{"compound": "tetragonal Zn2GeSiSb4", "space_group": "I-42m", "method": "DFT-PBEsol", "bulk modulus B [GPa]": 54}
{"compound": "orthorhombic NbAu5", "space_group": "Cmmm", "method": "MACE-MPA-0 (machine-learned potential)", "remark": "doubtful: it relaxed to a cell whose proportions differ from the given one's by over 8%", "bulk modulus B [GPa]": 144}
{"compound": "monoclinic Rb2AuCuS2", "space_group": "C2/m", "method": "PET-OMAD-S (machine-learned potential)", "bulk modulus B [GPa]": 17}
{"compound": "PbGe5Si2", "space_group": "Pmm2", "method": "GFN1-xTB (tight binding)", "bulk modulus B [GPa]": 64}
{"compound": "tetragonal KGaTe2", "space_group": "I4/mcm", "method": "PET-MAD-S 1.6 (machine-learned potential)", "bulk modulus B [GPa]": 21}
{"compound": "monoclinic TaPtGe", "space_group": "P21/m", "method": "DFT-r2SCAN", "bulk modulus B [GPa]": 194}
{"compound": "tetragonal NiCo2In3", "space_group": "P4/mmm", "method": "HSE12s", "remark": "doubtful", "bulk modulus B [GPa]": 93}
{"compound": "CdGaBiTe2Se2", "space_group": "C2", "method": "SevenNet-l3i5 (machine-learned potential)", "bulk modulus B [GPa]": 25}
{"compound": "Ag3In3Te5Se", "space_group": "Cm", "method": "PET-OMAD-S (machine-learned potential)", "bulk modulus B [GPa]": 57}
{"compound": "rhombohedral Ta2GaC", "space_group": "R3m", "method": "DFT-PBEsol", "bulk modulus B [GPa]": 212}
{"compound": "tetragonal Fe3SnAl2", "space_group": "P4/mmm", "method": "DFT-PBEsol", "bulk modulus B [GPa]": 185}
{"compound": "tetragonal LiCu2BiS4", "space_group": "I-42m", "method": "DFT-PBEsol", "bulk modulus B [GPa]": 55}
{"compound": "tetragonal Y2SbO2", "space_group": "I4/mmm", "method": "DFT-HSE06", "bulk modulus B [GPa]": 79}
{"compound": "tetragonal Al4P3As", "space_group": "P-4m2", "method": "DFT-PBEsol", "bulk modulus B [GPa]": 83}
{"compound": "monoclinic Ba2WO5", "space_group": "C2/c", "method": "DFT-r2SCAN", "bulk modulus B [GPa]": 93}
{"compound": "cubic Mg3HgSe4", "space_group": "P-43m", "method": "DFT-PBEsol", "bulk modulus B [GPa]": 48}
{"compound": "CrVO4-type InVO4", "method": "DFT-PBEsol", "bulk modulus B [GPa]": 82, "lab value": "bulk modulus = 69 GPa (powder, synchrotron X-ray diffraction in a diamond-anvil cell)"}
{"compound": "monoclinic Cu2ZnIn2Se5", "space_group": "Cm", "method": "DFT-PBEsol", "bulk modulus B [GPa]": 63}
{"compound": "Sr2ZnSbAs", "space_group": "Cmc21", "method": "DFT-PBEsol", "bulk modulus B [GPa]": 38}
{"compound": "B2 YRh", "space_group": "Pm-3m", "method": "DFT-PBEsol", "bulk modulus B [GPa]": 121}
{"compound": "tetragonal Mg8Sr3Er", "space_group": "P-4m2", "method": "PET-OMat-S (machine-learned potential)", "bulk modulus B [GPa]": 30}
{"compound": "trigonal Pd4CuIn", "space_group": "P3m1", "method": "SevenNet-0 (machine-learned potential)", "bulk modulus B [GPa]": 131}
{"compound": "Nb2RhNiCu2Al2", "space_group": "P-4m2", "method": "DFT-PBEsol", "bulk modulus B [GPa]": 190}
{"compound": "tetragonal La2Rh4NiPtB2", "space_group": "I4/mmm", "method": "DFT-PBEsol", "bulk modulus B [GPa]": 181}
{"compound": "monoclinic HgSb2Se2Cl2", "space_group": "C2/m", "method": "optB88-vdW", "bulk modulus B [GPa]": 30}
{"compound": "tetragonal Ag3Pt", "space_group": "I4/mmm", "method": "DFT-PBEsol", "bulk modulus B [GPa]": 153}
{"compound": "tetragonal AgSn4", "space_group": "I4/mmm", "method": "PET-OMat-S (machine-learned potential)", "bulk modulus B [GPa]": 48}
{"compound": "rhombohedral KSnP", "space_group": "R3m", "method": "DFT-PBEsol", "bulk modulus B [GPa]": 31}
{"compound": "orthorhombic V9Ti2Re", "space_group": "Cmmm", "method": "DFT-r2SCAN", "bulk modulus B [GPa]": 188}
{"compound": "cubic ZnZrRuRh", "space_group": "F-43m", "method": "DFT-PBEsol", "bulk modulus B [GPa]": 196}
{"compound": "orthorhombic BaSbAs", "space_group": "Amm2", "method": "DFT-HSE06", "bulk modulus B [GPa]": 35}
{"compound": "HgIn2PbBr4", "space_group": "C2/m", "method": "DFT-PBEsol", "bulk modulus B [GPa]": 20}